First-principles data

| Formula | Symmetry | System | Theory | Remark | Highest zone-center phonon [cm⁻¹] | measured |
|---|---|---|---|---|---|---|
| K2LaLuTe4 | C2/m | - | MACE-MPA-0+D3(BJ) (machine-learned potential) | without LO-TO splitting | 144 | - |
| ordered Ga0.5Al0.5N | P3m1 | - | MACE-MPA-0 (machine-learned potential) | without LO-TO splitting | 698 | - |
| rhombohedral lanthanum oxide fluoride | - | - | DFT (PBEsol) | without LO-TO splitting | 454 | - |
| TiTaNbRu9 | P4mm | - | MACE-MPA-0 (machine-learned potential) | without LO-TO splitting | 197 | - |
| niobium monophosphide | P-6m2 | +1.5% equibiaxial strain in (0001), other strain components zero | PET-OMAD-S (machine-learned potential) | without LO-TO splitting | 351 | unstrained NbP (non-centrosymmetric body-centred tetragonal (NbAs type), I41md): highest zone-centre phonon = 389.2 cm⁻¹ (single crystal, 300 K, polarized micro-Raman) |
| zincblende boron monophosphide | F-43m | - | DFT (PBEsol) | without LO-TO splitting | 810 | highest zone-centre phonon = 794 cm⁻¹ (zinc blende, 300 K, Raman scattering) |
| ordered Sn0.125Ge0.125Si0.75 | R3m | +2.4% (0001) biaxial strain | GFN1-xTB (tight binding) | without LO-TO splitting | 440 | - |
| hexagonal La2O2S | P-3m1 | - | RPBE | without LO-TO splitting | 391 | - |
| ordered InTe0.5S0.5 | Fmmm | - | PET-MAD-S 1.6 (machine-learned potential) | without LO-TO splitting | 309 | - |
| ordered SnSe0.5Te0.5 | R-3m | - | DFT (PBE) | without LO-TO splitting | 125 | - |
| ferroelectric LiNbO3 | R3c | -1.5% biaxial strain in the (0001) plane | DFT-LDA | without LO-TO splitting | 896 | unstrained LiNbO3 (R-3): highest zone-centre phonon = 738 cm⁻¹ (powder, Raman scattering) |
| ordered CdS0.5Te0.5 | P-4m2 | - | DFT (PBEsol) | without LO-TO splitting | 237 | - |
| L12 TiCo3 | Pm-3m | - | PET-OMat-S (machine-learned potential) | without LO-TO splitting | 289 | - |
| ordered GaP0.5As0.5 | P3m1 | +0.8% (0001) biaxial strain | DFT (PBEsol) | without LO-TO splitting | 347 | - |
| YCu | Pm-3m | - | DFT (PBE) | without LO-TO splitting | 138 | - |
| L10 PtPd | P4/mmm | - | EAM (force field) | without LO-TO splitting | 194 | - |
| WMo2 | P-3m1 | +2.4% (0001) biaxial strain | DFT (PBEsol) | without LO-TO splitting | 221 | - |
| LaSc2S4I | P4/mmm | uniaxially strained by -1% along [100] | DFT (PBEsol) | without LO-TO splitting | 324 | - |
| rocksalt potassium hydride | - | - | r2SCAN meta-GGA | without LO-TO splitting | 480 | - |
| half-Heusler yttrium platinum antimonide | - | - | r2SCAN meta-GGA | without LO-TO splitting | 184 | - |
| CuAu-ordered AgInSe2 | P-4m2 | +3% biaxial strain in the (110) plane | DFT (PBEsol) | without LO-TO splitting | 205 | unstrained AgInSe2 (I-42d): highest zone-centre phonon = 219 cm⁻¹ (single crystal, polarised far-infrared reflectivity at room temperature) |
| PdNi6 | Immm | - | MEAM (force field) | without LO-TO splitting | 302 | - |
| MgHg2ZnO4 | Pmmm | - | MACE-MPA-0 (machine-learned potential) | without LO-TO splitting | 448 | - |
| ZrZn2Al | P4/mmm | - | MACE-MPA-0 (machine-learned potential) | without LO-TO splitting | 284 | - |